Computed values

PET-OMAD-S (machine-learned potential) predicts that NiTi (space group P-3) (+1% biaxial strain in the (0001) plane) has an average volume per atom of 13.2 Å3/atom. Experimentally, unstrained NiTi (P-3) has a volume of 13.66 Å³/atom (diffraction).
r2SCAN meta-GGA gives Mo$_2$TiVSe$_8$ (space group Pmm2, #25) (remark: doubtful: it includes the strain energy of another functional's geometry) an E$_{form}$ of -0.81 eV per atom.
GGA-PBEsol gives Mg$_2$Hg$_2$S$_3$Te (space group R3m, #160) a calculated VBM–CBM gap of 0.00 eV.
PET-OMAD-S (machine-learned potential) gives ScAsTe (space group P4/nmm, #129) (remark: without LO-TO splitting) a highest phonon wavenumber at q = 0 (without LO–TO splitting) of 226 cm-1.
vdW-DF3-opt2 gives Ba$_2$Zn$_7$Sn (space group P$\bar{4}$m2, #115) (remark: doubtful: it includes the strain energy of another functional's geometry) an E$_{form}$ of -0.27 eV per atom.
r2SCAN+SOC gives Pd$_2$Ga (space group C2/m, #12) an average volume per atom of 14.7 Å3/atom. In the lab, Pd2Ga (Pnma) shows a volume of 14.54 Å³/atom (diffraction).
r2SCAN meta-GGA predicts that Pt$_{10}$InPb (space group Pmmm, #47) has an average volume per atom of 16.2 Å3/atom.
PET-OMat-S (machine-learned potential) gives Sr$_3$NbFe$_2$S$_9$ (space group P$\bar{3}$m1, #164) an E$_{form}$ of -0.97 eV per atom.